Computed values

PBE+D3(BJ) gives ZnCu2GeTe4 (space group I-42m, #121) (+1% isotropic strain within the (100) plane) an energy relative to the unstrained cell of 1.086 meV/atom and a mean in-plane stress, positive in tension of 0.625 GPa. GGA-PBEsol gives NiPtFeCr (space group Pmm2, #25) (+1.5% biaxial (100) strain at constant perpendicular cell length) a net moment of 0.00 μB per atom. GGA-PBEsol predicts that Si5C3Ge2 (space group I-4m2) (+2.4% uniaxial strain along [001]) has a volume of 13.8 Å³ per atom. r²SCAN gives Ca6PBiCl6 (space group P4/mmm, #123) (remark: doubtful: it includes the strain energy of another functional's geometry) an energy of formation of -2.17 eV per atom. As measured, HfSiO4 (hafnon (zircon structure), I41/amd) has a formation enthalpy of -2050.6 kJ/mol (298 K, drop solution calorimetry). GGA-PBE predicts that hafnium(IV) silicate (space group C2/m, #12) (remark: doubtful: it includes the strain energy of another functional's geometry) has an energy of formation of -3.03 eV per atom. GGA-PBEsol predicts that B2 RhAl (space group Pm-3m) (at 2.5 GPa) has a volume of 13.0 Å³ per atom. HSE gives PbSnS2 (space group Fd-3m) (remark: doubtful: it includes the strain energy of another functional's geometry) an energy relative to the R-3m order of 0.011 meV/atom. GGA-PBE predicts that BiCa4As (space group I4mm, #107) (under 1.5 GPa) has a volume of 30.0 Å³ per atom. r2SCAN+SOC gives lead(II) zirconate (space group Pm-3m, #221) a mean electron mass of 0.30 electron masses. MACE-MPA-0 (machine-learned potential) gives Al2NiRu (space group P4mm, #99) an energy of formation of -0.68 eV per atom. As measured, ZrSi (Cmcm) has a volume of 17.49 Å³/atom (diffraction). GGA-PBEsol predicts that ZrSi (space group Cmmm) has a volume of 17.5 Å³ per atom. PET-OMat-S (machine-learned potential) gives SnY2CaS6 (space group P-6m2, #187) a shear modulus (Hill average) of 7.15 GPa, a Young's modulus (Hill average) of 20.59 GPa, an elastic constant C11 of 69.61 GPa, an elastic constant C12 of 68.90 GPa, an elastic constant C13 of 46.04 GPa and an elastic constant C33 of 60.58 GPa.